DFT results

crystal & symmetry & system & theory & remark & formation energy per atom [eV atom⁻¹] & measured \\
\hline
GeSi$_3$Sn$_2$ & P3m1, no. 156 & - & PET-MAD-S 1.6 (machine-learned potential) & - & 0.1 & - \\
Fe$_4$O$_8$Si & P$\bar{1}$, no. 2 & - & PBE+U & - & -1.9 & - \\
CoCu$_4$Pt & R$\bar{3}$m, no. 166 & - & MACE-MPA-0 (machine-learned potential) & - & 0.5 & - \\
Mg$_5$S$_2$Se$_2$Te & R3m, no. 160 & - & PET-OMat-S (machine-learned potential) & - & -1.2 & - \\
Ge$_2$Ni$_{10}$Tm & P4/nmm, no. 129 & - & DFT-PBE & - & -0.3 & - \\
C$_3$HfSi$_3$Sn & P3m1, no. 156 & - & LAK & doubtful: it includes the strain energy of another functional's geometry & 0.2 & - \\
AuGa$_4$ & Ccce, no. 68 & - & DFT-PBEsol & - & -0.1 & - \\
MoSe$_4$Sn & P$\bar{3}$m1, no. 164 & - & RPBE & doubtful: it includes the strain energy of another functional's geometry & -0.2 & - \\
GeSiTe$_8$Zr$_2$ & Pmmm, no. 47 & - & DFT-r2SCAN & - & -0.3 & - \\
B$_2$Co$_2$FeNi & Cm, no. 8 & - & DFT-PBEsol & - & -0.3 & - \\
MgPbSeTe & R3m, no. 160 & - & PET-OMat-S (machine-learned potential) & - & -0.7 & - \\
C14 Laves phase TiFe2 & P63/mmc & - & rVV10 & doubtful: it includes the strain energy of another functional's geometry & -0.3 & formation enthalpy -81.6 kJ/mol (298 K, solution calorimetry in liquid Al) \\
delta-tantalum nitride & Fm$\bar{3}$m, no. 225 & - & PW91 & - & -0.9 & TaN (hexagonal): formation enthalpy -1.308 eV/atom \\
CdMg$_3$Se$_6$Zn$_2$ & P3m1, no. 156 & - & DFT-r2SCAN & doubtful: it includes the strain energy of another functional's geometry & -1.1 & - \\
AsCrO$_6$Sr$_2$ & Fm$\bar{3}$m, no. 225 & - & PBE+U & - & -2.6 & - \\
In4Al2B2Sb3As5 & P1 & - & PET-OMAD-S+D3(BJ) (machine-learned potential) & - & 0.1 & - \\
LiScTa & P63/mmc & - & PET-OMat-S (machine-learned potential) & - & 0.4 & - \\
MoReS$_2$Se$_2$ & P$\bar{6}$m2, no. 187 & - & DFT-PBEsol & doubtful: it includes the strain energy of another functional's geometry & -0.5 & - \\
InN$_6$Sc$_5$ & C2/m, no. 12 & - & DFT-PBEsol & - & -1.7 & - \\
Co$_6$Ir & Cmcm, no. 63 & - & DFT (LDA) & doubtful: it includes the strain energy of another functional's geometry & 0.3 & - \\
Hf3W3CN5 & P3m1 & - & DFT-PBEsol & doubtful: it includes the strain energy of another functional's geometry & -0.9 & - \\
As$_4$CsF$_{13}$ & I$\bar{4}$, no. 82 & - & DFT-PBEsol & - & -2.3 & - \\
Bi$_3$SbTe$_6$ & - & 2D form & PBEsol+D3(BJ) & - & 0.0 & - \\
In3Ga2AlAs6 & P3m1 & - & DFT-PBEsol & - & -0.2 & - \\